{"formula": "NaCl-type zinc sulfide", "measured": "ZnS (F-43m): shear modulus = 30.9 GPa (isotropic average of measured elastic constants); ZnS (phase not stated): Young's modulus = 74 GPa, Poisson's ratio = 0.29 (CVD)", "xc": "GGA-PBEsol", "shear modulus (Hill average) [GPa]": 52.04, "Young's modulus (Hill average) [GPa]": 133.2, "elastic constant C11 [GPa]": 165.7, "elastic constant C12 [GPa]": 68.44, "elastic constant C44 [GPa]": 54.46, "Poisson's ratio (Hill average)": 0.280}
{"formula": "ordered GaP₀.₇₅As₀.₂₅", "sg": "Amm2, orthorhombic", "case": "6 GPa", "xc": "PBE+D3", "electron effective mass [m_e]": 0.34}
{"formula": "SnAgIn₃", "sg": "Cm, monoclinic", "xc": "GGA-PBEsol", "lattice constant a [Å]": 5.733, "lattice constant b [Å]": 3.372, "lattice constant c [Å]": 12.38, "density [g/cm³]": 7.980, "mean distance to the nearest neighbour [Å]": 3.033, "β of the conventional cell [°]": 96.81}
{"formula": "bismuth sulfide", "sg": "R-3m, rhombohedral", "case": "ε_biax = +0.75% in the (0001) plane", "measured": "unstrained Bi2S3 (Pnma): volume = 25.11 Å³/atom (diffraction)", "xc": "PET-MAD-S 1.6+D3(BJ) (machine-learned potential)", "volume [Å³/atom]": 26}
{"formula": "zirconia", "sg": "Fm-3m, cubic", "case": "16 GPa", "measured": "ZrO2 (Fm-3m) at ambient pressure: volume = 11.34 Å³/atom (diffraction)", "xc": "PET-OMat-S (machine-learned potential)", "volume [Å³/atom]": 11}
{"formula": "SiBr4", "sg": "P21/c", "case": "+1.5% biaxial strain in the (100) plane, other dimensions held", "xc": "LDA", "electron effective mass [m_e]": 0.81}
{"formula": "InScYN₃", "sg": "Imm2, orthorhombic", "case": "+3.6% shear, axes [001] and [100]", "xc": "GGA-PBEsol", "mean distance to the nearest neighbour [Å]": 2.253, "shortest distance from N to its first shell of neighbours [Å]": 2.215, "longest distance from N to its first shell of neighbours [Å]": 2.540}
{"formula": "Al₄Ba", "sg": "I4/mmm, tetragonal", "case": "4 GPa", "xc": "r²SCAN", "change in volume [%]": -6.286}
{"formula": "BST50", "sg": "P4/mmm, tetragonal", "xc": "r²SCAN", "lattice constant a [Å]": 3.956, "lattice constant c [Å]": 7.909, "density [g/cm³]": 5.589, "mean distance to the nearest neighbour [Å]": 2.130, "shortest distance from O to its first shell of neighbours [Å]": 1.940, "longest distance from O to its first shell of neighbours [Å]": 2.015}
{"formula": "MnIr", "sg": "P4/mmm, tetragonal", "case": "ε_biax = +2.4% in the (001) plane", "xc": "SCAN", "density of states within about 0.4 eV of the Fermi level [states/eV per atom]": 1.012, "largest spin moment on one atom [μB]": 3.119, "energy relative to the unstrained cell [meV/atom]": 14.82, "mean in-plane stress, positive in tension [GPa]": 7.354}
{"formula": "HfGeSi₄N₈", "sg": "R3m, rhombohedral", "xc": "PET-MAD-S 1.6 (machine-learned potential)", "bulk modulus [GPa]": 256}
{"formula": "alumina", "sg": "R3m, rhombohedral", "case": "ε_biax = -2% in the (0001) plane", "measured": "unstrained Al2O3 (phase not stated): band gap = 9.2 eV", "xc": "PBE0@PBE", "computed band gap [eV]": 6.8}